Computed values

Experiment gives Pt (fcc, Fm-3m) a vacancy formation energy of 1.31 eV (quenching). Neutral V_Pt in Pt (27-atom cell, from the pure elements) was studied in MEAM (force field), where its E_f equals 1.54 eV.
1T-TiTe2 was studied in TPSS, where its D(E) averaged from about 0.4 eV below to about 0.4 eV above EF equals 0.477 states/eV per atom.
As substituting for Si in Ta2Si (I4/mcm) (1 in 8) was studied in DFT-LDA, where its a equals 6.098 Å, its unit-cell parameter c equals 5.058 Å, its ⟨dNN⟩ (dopant site, 10-fold coordination) equals 2.622 Å and its change in average atomic volume equals 0.474 %.
A two-dimensional (2D) nanosheet of molybdomenite (PbSeO3) (2 layers) was studied in rev-vdW-DF2, where its cleavage energy Ecl equals 0.83 J m⁻².
Within HSE06@PBE, a (010)-oriented surface of Al5PAs4 (Cm) (6.0 Å film) is found to have a conduction band minimum below the vacuum level of 4.89 eV.
Measurements on PbSe (Fm-3m) find a volume of 28.71 Å³/atom (diffraction). rock-salt PbSe (Fm-3m) was studied in DFT (PBEsol), where its volume per atom equals 28.4 Å³/atom.
The (010) surface of NiCu5 (C2/m) (11.3 Å film) was studied in r2SCAN meta-GGA, where its workfunction equals 4.51 eV.
Within DFT (PBEsol), a (11-20)-oriented surface of ZnK4As2 (R-3m) (5.7 Å film) is found to have a conduction band minimum below the vacuum level of 1.58 eV.
A (11-20)-oriented surface of Al2AsSb (R3m) (6.3 Å film) was studied in LAK, where its conduction band minimum below the vacuum level equals 4.84 eV.
The (100) surface of InGaN2 (Pmn21) (5.0 Å film) was studied in RPBE, where its ionization energy equals 4.98 eV.
N substituting for C (next to 3 C and 1 Si) in SiC3 (R3m) (under -0.75% of biaxial strain in the (0001) plane ({111} on the underlying cubic axes), 1 in 21) was studied in revPBE, where its net magnetic moment of the simulation cell (spin only) equals 1 Bohr magnetons and its largest local spin magnetic moment μ_spin equals 0.253 Bohr magnetons.
Within PBE+D3(BJ), a two-dimensional (2D) nanosheet of GaInSe2 (R3m) (2 layers) is found to have a mean NN distance of 2.573 Å, a separation of the outermost nuclei along the surface normal of 13.30 Å and an average spacing between adjacent layers of 8.175 Å.
A film, in (010) orientation, of NiPdSi2 (about 11 Å thick (on the ordered crystal's own axes), with Sn for the outermost Si) was studied in DFT (PBEsol), where its mean NN distance equals 2.377 Å, its separation of the outermost nuclei along the surface normal equals 10.78 Å and its dNN between a substituted site and the rest of the film equals 2.598 Å.
Within DFT-LDA, Ta2SnSe6 (C2/m) is found to have a D(E) averaged from about 0.2 eV below to about 0.2 eV above EF of 0.339 states/eV per atom.
A (100)-oriented surface of TiCdCu2S4 (I-42m) (8.2 Å film) was studied in DFT (PBE) (remark: doubtful: it includes the strain energy of another functional's geometry), where its specific surface energy equals 0.80 J m⁻².
Within MACE-MPA-0 (machine-learned potential), a (100)-oriented surface of Ni2CaSi2 (I4/mmm) (3.9 Å film) is found to have a specific surface energy of 1.24 J m⁻².
A sheet of tetradymite-type Sb2SeTe2 (R-3m) (1 layer) was studied in PBE+D3(BJ), where its ionization energy equals 4.88 eV.
AgLuSe2 (P212121) was studied in HSE06@PBE, where its theoretical bandgap equals 2.20 eV.
Within SCAN, a (010)-oriented surface of TiHfO4 (P21/m) (7.3 Å film) (remark: doubtful: the cells may differ in a second way, such as a distortion that only some of them made, so their differences needn't come from the stated change) is found to have an ionization energy of 7.76 eV.
Experiment gives Bi (phase not stated) a mean surface energy of 0.55 J/m² (523 K, approximate value). A (11-20)-oriented surface of rhombohedral Bi (R-3m) (13.7 Å film) was studied in DFT (PBE), where its specific surface energy equals 0.38 J m⁻².
Within DFT (PBEsol), neutral V_Ru in RuFe7 (Im-3m) (32-atom cell) is found to have an average nearest-neighbor outward relaxation at the defect site of -0.105 Å and a largest atomic shift in the host crystal of 0.105 Å.
Within HSEsol, Zr3HfO8 (I-42m) is found to have a theoretical largest gap near EF of 5.729 eV and a theoretical highest occupied to lowest unoccupied eigenvalue gap of 5.729 eV.
NiB (Cmcm) was studied in DFT-LDA, where its D(E) averaged from about 0.2 eV below to about 0.2 eV above EF equals 0.274 states/eV per atom and its mean Fermi speed equals 4.836 10⁵ m/s.
Pb8AuPd (C222) was studied in DFT (PBEsol) (remark: doubtful: the cell and its end members may not have kept one structure), where its ΔH_mix relative to AuPb4 (Ccce) and PdPb4 (Ccce) equals 0.020 meV per atom.